DFT results

Formula, Symmetry, Case, Method, Remark, Result, experiment
SnSi3O8, Immm, -, MS2, doubtful: it includes the strain energy of another functional's geometry, formation energy per atom -2.29 eV/atom, -
W3Nb5, Cmm2, -, PET-OMat-S (machine-learned potential), -, formation energy per atom -0.02 eV/atom, -
InGaS2, -, "sheet, -1.5% uniaxial strain in its plane, at right angles to a shortest lattice vector", PBE+D3(BJ), doubtful, EA 4.09 eV, -
Ta2W2Se5Te3, P3m1, -, rSCAN, doubtful: it includes the strain energy of another functional's geometry, formation energy per atom -0.56 eV/atom, -
WCrS2Se2, P3m1, -1% biaxial strain in the (0001) plane, PBE+D3(BJ), -, frequency of the lowest Γ-point optical mode (negative values denote imaginary frequencies) 32.11 cm⁻¹, -
W2TiVO8, Cmm2, -, DFT (PBEsol), -, cell volume per atom 10.6 A^3/atom, -
palladous oxide (PdO), P6_3mc, -, hybrid DFT (HSE06), -, theoretical E_gap 0.00 eV, PdO (P42/mmc): band gap 1.0 eV
indium monophosphide (InP), -, -1% biaxial strain in the (001) plane, DFT (LDA), without LO-TO splitting, highest phonon wavenumber at q = 0 (without LO–TO splitting) 313 cm⁻¹, "unstrained InP (zincblende, F-43m): highest zone-centre phonon 308.2 cm⁻¹ (4.2 K, quoted from earlier work)"
β1-NiZn, -, -0.8% biaxial strain in the (001) plane, DFT (PBE), -, cell length a 2.695 angstrom; unit cell dimension c 3.322 angstrom; mass density 8.542 g/cm³; mean nearest-neighbour distance 2.528 angstrom; shortest Zn nearest-neighbour distance 2.528 angstrom; longest Zn bond length in the first coordination shell 2.695 angstrom, "unstrained NiZn (tetragonal, P4/mmm): a = 2.751, c = 3.211 Å"
NaAuC2N2, R-3, -, DFT (r2SCAN), -, cell length a 6.477 angstrom; unit cell dimension c 25.57 angstrom; mass density 4.376 g/cm³; mean nearest-neighbour distance 1.524 angstrom; shortest C nearest-neighbour distance 1.168 angstrom; longest C bond length in the first coordination shell 1.168 angstrom, -
ZnGaAlO4, Imma, +0.5% biaxial strain in the (001) plane, PET-OMAD-S (machine-learned potential), -, cell volume per atom 10.0 A^3/atom, -
Hg2SSe, P-4m2, +0.5% biaxial strain in the (001) plane, DFT (PBE), -, elastic strain energy 0.163 meV atom⁻¹; direction-averaged in-plane stress σ_ip (positive for tension) 0.179 GPa, -
Li2IBr, P4/mmm, -, RPBE, doubtful, hole eff. mass (directional harmonic avg.) 1.031 m_0, -
MgZnO2, P3m1, -, DFT (PBEsol), -, theoretical lowest direct bandgap 1.761 eV, "MgZnO2 (alloy, P63mc): band gap 4.5 eV (film)"
Ge2Si, C2/m, -, DFT (PBEsol), -, formation energy per atom 0.01 eV/atom, -
quartz-type beryllium difluoride, P3_121, -, DFT (PBE), without LO-TO splitting, highest phonon wavenumber at q = 0 (without LO–TO splitting) 848 cm⁻¹, -
Ba2SrSn3O9, P4/mmm, -, SevenNet-0 (machine-learned potential), -, formation energy per atom -2.22 eV/atom, -
InGa2P3, I-4m2, -, DFT (PBEsol), -, formation energy per atom -0.32 eV/atom, -
La2NiZnS6, R-3, -, DFT (PBE), -, density of states at the Fermi level 0.431 states/eV per atom, -
Hf4TaC5, R-3m, -, DFT (PBEsol), -, formation energy per atom -0.97 eV/atom, -
GeInSb3S7, P3m1, -, r²SCAN+rVV10, -, hole eff. mass (directional harmonic avg.) 0.693 m_0, -
Mg14SiBi, Amm2, -0.75% biaxial strain in the (001) plane, PET-OMAD-S (machine-learned potential), -, cell volume per atom 22.1 A^3/atom, -
rubidium bromide (RbBr), F-43m, -, revPBE+D3(BJ), -, formation energy per atom -1.88 eV/atom, "RbBr (NaCl type, Fm-3m): formation enthalpy -395 kJ/mol"
HfTi3Si8, C222, -2.4% biaxial strain in the (001) plane, DFT (PBE), -, cell length a 4.755 angstrom; lattice constant b 8.456 angstrom; unit cell dimension c 8.422 angstrom; mass density 5.363 g/cm³; mean nearest-neighbour distance 2.513 angstrom; shortest Si nearest-neighbour distance 2.502 angstrom, -
MnPtGa, P6_3/mmc, "-2.4% biaxial strain in the (0001) plane, other dimensions held", TPSS, -, density of states within about 0.2 eV of the Fermi energy 0.494 states/eV per atom; degree of spin polarisation around E_F -36.67 %; maximum local spin moment 3.148 μ_B, -
BaTiO3, Pm-3m, on the lattice of PbTiO3, DFT (r2SCAN), -, theoretical lowest direct bandgap 2.352 eV, "unstrained BaTiO3 (Pm-3m): band gap 3.41 eV (thermal gap from high-temperature equilibrium conductivity (above 600 C), conductivity minimum vs PO2)"
SiGeP2O, P2_1, +1.5% biaxial strain in the (010) plane, HSE06@PBE, -, theoretical E_gap 2.10 eV, -
Sn2GeTe3, P-3m1, +2% biaxial strain in the (11-20) plane, DFT (r2SCAN), doubtful: the gap is so narrow that the bands may be crossed or inverted, theoretical lowest direct bandgap 0.123 eV, -
Mg2CuO3, Immm, -, DFT (PBE), -, formation energy per atom -1.88 eV/atom, -
SiGe7, P-43m, +1.6% biaxial strain in the (111) plane, Tersoff (force field), -, elastic strain energy 6.486 meV atom⁻¹; direction-averaged in-plane stress σ_ip (positive for tension) 2.840 GPa, -
arsenopyrite-type cobalt diantimonide, -, +0.5% uniaxial strain along [100], PET-MAD-S 1.6 (machine-learned potential), -, cell volume per atom 20.2 A^3/atom, -
SrPbHfTiO6, Pmmm, +1.5% biaxial strain in the (001) plane, PET-OMAD-S+D3(BJ) (machine-learned potential), -, cell volume per atom 12.9 A^3/atom, -